DFT results

r2SCAN+SOC run on cubic Mg2Si, bismuth on the silicon site (Bi_Si), 1/16 substitution (remark: doubtful) finished: substitutional energy = 0.17 eV
PET-OMat-S (machine-learned potential) run on hexagonal Hf2Se (P63/mmc) finished: formation energy from the elements = -0.80 eV atom⁻¹
AM05 run on rhombohedral KICl2 (R-3m), neutral interstitial hydrogen atom (H_i), 28-atom simulation cell, with respect to the elemental phases (remark: doubtful: it includes the strain energy of another functional's geometry) finished: ΔEf = 0.51 eV
r2SCAN+rVV10 run on CdHg4Zn3Te8 (Cmm2), Ga substituting for Zn (site 2 of 2), 1 in 6 finished: calculated widest band gap in the vicinity of the Fermi level = 0.242 eV, calculated energy gap between occupied and unoccupied states = 0.000 eV
TASK run on PdNi4S8 (F-43m) finished: electronic density of states near the Fermi level (within about 0.4 eV) = 0.445 states/eV per atom
DD-RSH-CAM run on monoclinic ZrGeO4 (C2/c), iron on the zirconium site (Fe_Zr), 1/4 substitution (remark: doubtful) finished: calculated widest band gap in the vicinity of the Fermi level = 4.670 eV
LDA run on D03 Fe3Ga finished: electronic density of states near the Fermi level (within about 0.4 eV) = 1.060 states/eV per atom, degree of spin polarisation around EF = -28.53 %, largest local magnetic moment (spin contribution) = 2.362 Bohr magnetons [experiment: ordered moment = 1.7 μB (for Fe)]
HSE06 run on hexagonal ScIr6Si4 (P-6m2), arsenic on the silicon site (As_Si) (6-fold site), 1/12 substitution finished: electronic density of states near the Fermi level (within about 0.4 eV) = 0.211 states/eV per atom
N12 run on monoclinic IrNiSe4 (C2/m), neutral iridium vacancy (V_Ir), 36 atoms/cell finished: electronic density of states near the Fermi level (within about 0.4 eV) = 0.498 states/eV per atom
r2SCAN+SOC run on Au4In3SnSb4 (Cm), neutral Sn-on-Sb antisite (site 2 of 4), 36-atom cell, from the pure elements (remark: doubtful: it includes the strain energy of another functional's geometry) finished: ΔEf = -0.31 eV
MACE-MPA-0 (machine-learned potential) run on trigonal Ca2MgAg3 (P-3m1), hafnium on the calcium site (Hf_Ca) (site 2 of 3), 1/12 substitution finished: substitutional energy = 0.80 eV
PBEsol run on monoclinic PdNiAu2Sn6 (P21/c), (010) facet, 9.6 Å slab finished: electronic density of states near the Fermi level (within about 0.2 eV) = 0.491 states/eV per atom